First-principles data

Formula & Space group & Method & Energy of formation [eV per atom] & measured \\
\hline
Mg₄VO₅ & No. 166 & DFT (r2SCAN) & -2.82 & - \\
ThCoGa & No. 129 & DFT (r2SCAN) & -0.43 & - \\
CaAs2O6 & P-31m & DFT (r2SCAN) & -1.93 & - \\
MgSnF4 & Pnna & DFT (r2SCAN) & -3.09 & - \\
Ta₃Sb₅O₁₆ & No. 1 & DFT (r2SCAN) & -2.14 & - \\
LiAlC & No. 216 & r2SCAN+rVV10 & -0.21 & - \\
Sc₇VO₁₂ & No. 15 & hybrid DFT (HSE06) & -3.61 & - \\
hexagonal PtPb & - & DFT (r2SCAN) & -0.31 & formation enthalpy = -69.39 kJ/mol (high-temperature direct synthesis calorimetry) \\
Li2CaMgAl2N4 & P-1 & DFT (r2SCAN) & -1.12 & - \\
Sr₂PtGeO₆ & No. 148 & DFT (r2SCAN) & -2.03 & - \\
Mg₂ScSbN₄ & No. 13 & r2SCAN+rVV10 & -0.99 & - \\
FePt₈ & No. 139 & DFT (r2SCAN) & -0.17 & - \\
Pd₂Cu₁₀AuZn₃Sb₂ & No. 139 & DFT (r2SCAN) & -0.11 & - \\
alpha-ZrSi & No. 62 & DFT-PBEsol & -1.03 & formation enthalpy = -37 kcal/mol (FeB type, 298 K) \\
PaIr3 & Pm-3m & DFT (r2SCAN) & -0.89 & - \\
Cs₂HgTe & No. 225 & r2SCAN+rVV10 & -0.94 & - \\
NaZn₃AlS₅ & No. 19 & r2SCAN+rVV10 & -1.10 & - \\
Y₃As₂O & No. 129 & DFT (r2SCAN) & -2.19 & - \\
Rh4PdCu4Zn7Ge2 & P4/mmm & r2SCAN+rVV10 & -0.34 & - \\
KNaTa₂O₆ & No. 225 & DFT (r2SCAN) & -2.90 & - \\
Y₃AsS₃ & No. 214 & DFT (r2SCAN) & -2.23 & - \\
SrMg₂Rh₂ & No. 139 & DFT (r2SCAN) & -0.31 & - \\
Ta₃₆InSi₁₇C₁₈ & No. 187 & DFT (r2SCAN) & -0.55 & - \\
MoB2O6 & Pmn21 & hybrid DFT (HSE06) & -2.18 & - \\
Tl2Ta2O7 & Imma & DFT (r2SCAN) & -2.29 & - \\
CuSi2BN4 & Pmn21 & hybrid DFT (HSE06) & -0.81 & - \\
MgTe₂ & No. 164 & rev-vdW-DF2 & -0.33 & - \\
La₁₀Bi₈O₂₇ & No. 1 & DFT (r2SCAN) & -2.66 & - \\
ordered CuSe₀.₅S₀.₅ & No. 115 & DFT (r2SCAN) & -0.24 & - \\
ZnRe₂N₄ & No. 194 & DFT (r2SCAN) & -0.16 & - \\
LiGa₂ZrTa₃O₁₃ & No. 4 & hybrid DFT (HSE06) & -2.70 & - \\
Al6O & P3m1 & r2SCAN+rVV10 & -0.73 & - \\